- cubic Mo3Sb (Pm-3n): r²SCAN formation energy 0.10 eV per atom
- monoclinic Mg2MnN2 (C2/m), neutral magnesium monovacancy, at the Mg-rich extreme: r2SCAN+rVV10 formation energy 3.31 eV
- orthorhombic Mg3N4W (Pmc21): r2SCAN+rVV10 volume 12.8 Å³ per atom
- triclinic AsGe2N39Si18Zn20 (P1): r²SCAN density 5.06 g/cm³, cohesive energy 4.74 eV/atom
- orthorhombic BrCl2In (Fddd), (111) surface plane, atoms: as cut: HSE06, as a correction to r2SCAN+rVV10 ionisation energy by HSE06 8.56 eV, electron affinity by HSE06 4.40 eV
- orthorhombic Ca2O5Sc2 (Cmcm): HSE calculated least direct gap 5.07 eV
- hexagonal Nb2PS2 (P63/mmc): r2SCAN+rVV10 formation energy -1.17 eV per atom
- trigonal SeTaTe (P-3m1): GGA-PBEsol shear modulus 21 GPa, Young's modulus 51 GPa
- MgO (I4/mcm): r2SCAN0 calculated band gap 5.84 eV [experimental value: MgO (Fm-3m): band gap = 8.0 eV (probably optical gap)]
- pseudowollastonite-type SrGeO3 (C2/c): r²SCAN volume 16.0 Å³ per atom [experimental value: volume = 15.91 Å³/atom (293 K, diffraction)]
- K2BiInS4 (P2/c), (010) surface: r2SCAN+rVV10 surface energy 0.45 J/m²
- orthorhombic Cu2O3Pb (Pmmn): HSE formation energy -0.75 eV per atom
- hexagonal BaPd2Sn (P63/mmc), (10-12) surface plane: r²SCAN surface energy 0.82 J/m²
- tetragonal InN2Sc (I41/amd): r²SCAN net magnetic moment 0.00 μB per atom
- tetragonal Ba2O4Ti (I4/mmm): r2SCAN+rVV10 bulk modulus 120 GPa
- monoclinic AgCuMgSiTe4 (Pc): HSE calculated band gap 1.50 eV
- monoclinic BCa2Ga2LaO14Si2Zr (C2): HSE calculated least direct gap 6.10 eV, density 4.41 g/cm³
- monoclinic AlCsNa2O3 (C2/m): r²SCAN formation energy -2.16 eV per atom
- rock-salt BrRb (Fm-3m): HSE calculated band gap 5.53 eV [experimental value: band gap = 7.7 eV (single crystal)]
- hexagonal Mo3NaSe3 (P63/m): HSE calculated band gap 0.40 eV
- tetragonal CaPaSb2 (P4/mmm): r²SCAN bulk modulus 59 GPa
- triclinic Cs2S3Sb2Te (P-1): HSE calculated band gap 2.07 eV
- GaB6 (P-3m1): r²SCAN density 3.39 g/cm³, energy above competing phases 326 meV/atom, cohesive energy 5.39 eV/atom, states at Fermi level 0.11 per eV per atom
- orthorhombic BaO5RaW (Pnma): r²SCAN shear modulus 45 GPa, Young's modulus 116 GPa